Computed values

Sn (space group I4/mmm)
functional: GGA-PBEsol
volume: 37.0 Å³/atom
experiment: Sn (I41/amd): volume = 27.05 Å³/atom (diffraction)

SnGe₃ (space group P6₃mc), -1% (0001) biaxial strain
functional: GGA-PBEsol
volume: 25.3 Å³/atom

α-AlAgO₂
functional: GGA-PBE
volume: 11.4 Å³/atom
experiment: AlAgO2 (P63/mmc): volume = 11.09 Å³/atom (diffraction)

NbLaBa₂O₆ (space group C2/m), -1.6% (010) biaxial strain
functional: r2SCAN meta-GGA
volume: 15.9 Å³/atom
experiment: unstrained NbLaBa2O6 (C2/m): volume = 16.10 Å³/atom (diffraction)